Crystal; Space group; Theory; Remark; Result; experiment
K2SnWO6; Fm-3m; LDA; doubtful; hole mass (harmonic mean over directions) 1.352 m_e; -
1T-SnSe2; P-3m1; r²SCAN+D3(BJ); -; "lowest optical phonon at the zone centre (negative if imaginary) 123.0 cm⁻¹; mean lattice thermal conductivity at 300 K 6.843 W/(m K); lattice thermal conductivity across the c axis at 300 K 9.483 W/(m K); lattice thermal conductivity along the c axis at 300 K 1.563 W/(m K); mean lattice thermal conductivity at 300 K with a single isotope of each element 6.969 W/(m K)"; thermal conductivity 0.9 W/(m K) (single crystal, along c, 300 K, laser flash), thermal conductivity 6.9 W/(m K) (single crystal, in the basal plane, 300 K, laser flash)
Sr6ZrO8; Fm-3m; r2SCAN; -; mean electron effective mass 0.53 electron masses; -
HfPdAuGa; F-43m; MACE-MPA-0 (machine-learned potential); without LO-TO splitting; highest zone-center phonon frequency 146 cm⁻¹; -